Simulation summary

crystal & symmetry & case & experiment & functional & remark & result \\
\hline
CdZn$_2$S$_3$ & P3m1 & +3% uniaxial strain parallel to [11$\bar{2}$0] & - & PBE & - & energy relative to the unstrained cell 3.776 meV/atom; uniaxial stress, positive in tension 1.953 GPa \\
B3 AlAs & - & (110)-plane biaxial strain: -4.5% & unstrained AlAs (F-43m): volume = 22.67 Å³/atom (diffraction) & GFN1-xTB (tight binding) & - & volume 20.7 Å³/atom \\
CrFeCoSi & F-43m & at 20 GPa & - & LDA & - & density of states within about 0.2 eV of the Fermi level 0.960 states/eV per atom; mean Fermi velocity 1.636 10⁵ m/s; spin polarisation near the Fermi level -44.86 %; largest spin moment on one atom 1.480 μB \\
SnPbTe$_2$ & R$\bar{3}$m & - & - & PBEsol & - & formation energy -0.33 eV/atom \\
HfWCSi & R3m & (0001)-plane biaxial strain: -2% & - & LDA & - & density of states within about 0.2 eV of the Fermi level 0.564 states/eV per atom; mean Fermi velocity 4.039 10⁵ m/s \\
spinel CdAl$_2$O$_4$ & - & +1.6% uniaxial strain parallel to [001] & - & MACE-MPA-0 (machine-learned potential) & - & energy relative to the unstrained cell 0.740 meV/atom; uniaxial stress, positive in tension 1.406 GPa \\
B1 TaC & - & - & shear modulus = 220 GPa (B1, 300 K), Young's modulus = 550 GPa, C11 = 595 GPa (B1, single crystal, ultrasonics), C12 = 150 GPa (B1, single crystal, neutron data) & LDA & - & density of states within about 0.2 eV of the Fermi level 0.304 states/eV per atom; mean Fermi velocity 9.806 10⁵ m/s; shear modulus (Hill average) 245.3 GPa; Young's modulus (Hill average) 601.5 GPa; elastic constant C11 828.8 GPa; elastic constant C12 134.2 GPa \\
InAlO3 & P63/mmc & -1% biaxial strain in the (10-10) plane & - & PBE & - & electron effective mass 0.27 m_e \\
IrCo & P6$_3$/mmc & (0001)-plane biaxial strain: +2.4% & - & PET-OMat-S (machine-learned potential) & not the ground state & energy relative to the unstrained cell 22.65 meV/atom; mean in-plane stress, positive in tension 11.27 GPa \\
Hf$_3$CN$_2$ & P2$_1$/m & (001)-plane biaxial strain: -2% & - & BLYP & - & density of states within about 0.4 eV of the Fermi level 0.254 states/eV per atom \\
CdI$_2$ & - & 2D form & - & MS2 & - & calculated smallest direct gap 3.049 eV \\
CsTlClF$_2$ & Imm2 & - & - & PBEsol & doubtful: it includes the strain energy of another functional's geometry & formation energy -1.94 eV/atom \\